DFT results

Calculations on BaRh2GaAs [No. 107] with MS0 yield a density of states within about 0.4 eV of the Fermi energy of 0.289 states/eV per atom. Calculations on a neutral zinc monovacancy (site 1 of 6) in MgZn6O7 [No. 160] (supercell of 42 atoms) with PBE0 (remark: doubtful: the run may have ended in a false, metastable or unconverged electronic or spin state) yield a calculated widest band gap in the vicinity of the Fermi level of 1.484 eV. Calculations on a neutral Pb vacancy in Y5NiPb3 [P63/mcm] (36-atom cell) with r2SCAN+rVV10 yield a density of states within about 0.4 eV of the Fermi energy of 0.707 states/eV per atom. With MS2, we obtain for zinc incorporated on the indium sublattice in InBiO4 [No. 13] (1 out of 4) (remark: doubtful: it includes the strain energy of another functional's geometry) a substitution energy of 3.26 eV. Calculations on FeCoNi4 [No. 25] with PET-OMat-S (machine-learned potential) yield an isotropic shear modulus μ (Hill approximation) of 90.76 GPa, an E_VRH of 234.0 GPa, a Poisson's ratio (Hill) of 0.289, a longitudinal wave speed cL in a polycrystal of 5.880 km/s, a polycrystalline shear wave velocity of 3.203 km/s and a Debye temperature from elastic wave velocities of 479.2 K. With LDA, we obtain for an YMnSiN(100) slab [No. 129] (d_slab = 7.2 Å) an electron work function of 3.78 eV. With r²SCAN, we obtain for Ge substituting for Ga in Ti4GaC2S [P-6m2] (1 in 4) a substitution energy of -0.32 eV. Calculations on a neutral nitrogen monovacancy (next to 3 Ga and 3 In) in ordered In0.75Ga0.25N [No. 166] (32-atom host supercell, chemical potentials taken from the elemental phases) with TPSS (remark: doubtful: it includes the strain energy of another functional's geometry) yield an energy of formation of 1.24 eV. With r2SCAN+rVV10, we obtain for wurtzite aluminium arsenide [No. 186] a hole effective mass mh* harmonically averaged over directions of 0.337 m₀. With r²SCAN, we obtain for In3Ga2Sn2 [No. 12] (remark: doubtful: it includes the strain energy of another functional's geometry) a ΔHf of 0.11 eV/atom. With r2SCAN+SOC, we obtain for a Mg3Sc4Hf(110) slab [No. 123] (d_slab = 9.1 Å) an electron work function of 3.38 eV. With r²SCAN, we obtain for a neutral scandium monovacancy (site 1 of 2) in Sc3Hf2ZrN6 [No. 12] (36-atom host supercell, chemical potentials taken from the elemental phases) an energy of formation of 3.81 eV. With GGA-PBEsol, we obtain for Au5Cu [No. 38] an atomic volume of 16.2 A^3/atom. With AM05, we obtain for germanium incorporated on the silicon sublattice in andalusite (Al2SiO5) (1 out of 4) (remark: doubtful: it includes the strain energy of another functional's geometry) a substitution energy of 3.84 eV. With MGGAC, we obtain for a LaPdGaAl(11-20) slab [No. 160] (d_slab = 8.5 Å) an electron work function of 3.75 eV. Calculations on silicon incorporated on the phosphorus sublattice in Ba3P2O8 [No. 166] (1 out of 8) with LDA yield a net μ_spin per cell of 1 μB and a largest local magnetic moment (spin contribution) of 0.240 μB. With SevenNet-0 (machine-learned potential), we obtain for ordered In0.75Ga0.25Sb [No. 221] a compression modulus of 48 GPa. With HSE06, we obtain for an anatase titanium(IV) oxide(101) slab (d_slab = 10.5 Å) an ionisation energy of 8.55 eV. In the lab, it shows an ionisation energy of 8.07 eV ((101) face, photoelectron spectroscopy). Calculations on silver incorporated on the zinc sublattice in Gd2ZnO4 [No. 12] (1 out of 4) with GGA-PBEsol (remark: doubtful) yield a net μ_spin per cell of 55 μB. With r2SCAN+SOC, we obtain for a neutral hafnium-on-bismuth antisite defect in Hf3Zr3ZnBi2 [No. 157] (supercell of 27 atoms) a density of states within about 0.4 eV of the Fermi energy of 0.676 states/eV per atom. With PET-OMat-S (machine-learned potential), we obtain for a Sr6AlSb2(10-10) slab [No. 189] (d_slab = 14.9 Å) a γ_surf of 0.32 J/m². Calculations on Ti6CoRu7Al2 [No. 5] with GGA-PBEsol yield a ΔHf of -0.75 eV/atom. With MEAM (force field), we obtain for CrMn3Ni2 [No. 38] an atomic volume of 11.9 A^3/atom. With HISS+SOC, we obtain for a MgCd2Hg2S5(100) slab [No. 119] (d_slab = 4.1 Å) a calculated bandgap of 3.11 eV.